## MoW2GeSi5 in Fmm2, (010) surface, 6.8 Å film
PET-MAD-S 1.6 (machine-learned potential) results
specific surface energy: 2.4 J/m2

## YCN in C2/m
HSE06 results
calculated E_gap: 1.6 eV

## SnSi2GeO8 in C2
PBEsol results
mass density: 3.385 g/cm³
mean NN distance: 1.668 Å
lattice constant a: 7.137 Å
lattice constant b: 7.121 Å
lattice parameter c: 7.250 Å
conventional-cell β: 90.00 deg

## Ta3Ga2 in P4/mbm
optB88-vdW results
remark: doubtful: it includes the strain energy of another functional's geometry
heat of formation: -0.2 eV per atom

## In2CO in R3m, (11-20) surface, 7.4 Å film
WC results
ionisation energy: 4.7 eV

## fluorite-type CoSi2 in Fm-3m, (110) surface, 9.4 Å film
PET-MAD-S 1.6 (machine-learned potential) results
specific surface energy: 1.8 J/m2

## GaAu in Pnma, (001) surface, 6.3 Å film
PBEsol results
E_vac − EF: 4.1 eV

## Al3Ga, (100)-cut slab, about 13 Å thick ({211} on the underlying cubic axes)
PBE results
density of states within about 0.2 eV of the Fermi energy: 0.416 states/eV per atom

## Sb2Te3 in Immm, (010) surface, 12.5 Å film
PBE+D3(BJ) results
remark: doubtful
density of states within about 0.2 eV of the Fermi energy: 0.564 states/eV per atom

## Rb2S3 in Cmc21, (100) surface, 3.8 Å film
PBE results
EA: 2.9 eV

## magnesium monoxide, (001)-cut slab, about 10 Å thick
HSE06 results
ionisation energy: 6.4 eV

## CdO, (110) film, about 9 Å thick
HSE06@PBE results
ionisation energy: 6.8 eV

## MoGeSi in I4mm, (110) surface, 4.6 Å film
optB88-vdW results
E_vac − EF: 4.5 eV

## Sn2NaAs2 in R-3m
PBEsol results
remark: doubtful: it includes the strain energy of another functional's geometry
heat of formation: -0.3 eV per atom

## zirconium trialuminide in Fmmm
PBE results
volume per atom: 17 Å³/atom
experiment: ZrAl3 (I4/mmm): volume = 17.34 Å³/atom (diffraction)

## fcc aluminium, (110) surface, 8.5 Å film
PBE results
remark: doubtful: it includes the strain energy of another functional's geometry
specific surface energy: 1.0 J/m2
experiment: Al (fcc, Fm-3m): mean surface energy = 1.14 J/m²

## FeMnNi2 in P4/mmm
PET-OMat-S (machine-learned potential) results
lowest zone-center optical phonon frequency (negative if imaginary): 147.9 cm-1

## Nb4KO5F in P4/mmm, oxygen-site boron (4-fold site), 1 in 15
r2SCAN results
substitution energy E_sub: 7.7 eV

## TiPt3SSe7 in Pm, Te substituting for Se (site 2 of 7), 1 in 14
r2SCAN+D3(BJ) results
lattice constant a: 6.245 Å
lattice constant b: 3.667 Å
lattice parameter c: 11.38 Å
mean dopant-site bond length (CN = 3): 2.613 Å
change in average atomic volume: 1.014 %

## delta-Ni2Al3, (0001) surface, 9.8 Å film
WC results
remark: doubtful: it includes the strain energy of another functional's geometry
specific surface energy: 1.8 J/m2

## GaIn2P3 in I-4m2, gallium-site cadmium, under -1% of biaxial strain in the (001) plane (on the ordered crystal's own axes), 1 in 5
PET-OMat-S (machine-learned potential) results
substitution energy E_sub: 0.9 eV

## PtSeTe in P3m1, 2D sheet, 1 layer
r2SCAN+D3(BJ)-ATM results
remark: doubtful
ionisation energy: 5.0 eV

## SnSi5C6 in R3, neutral missing carbon atom (site 3 of 4), 24-atom cell, from the pure elements
PBE results
E_f: 4.7 eV

## CoNiGeSi in Pmm2, (110) surface, 4.4 Å film
r2SCAN results
E_vac − EF: 4.9 eV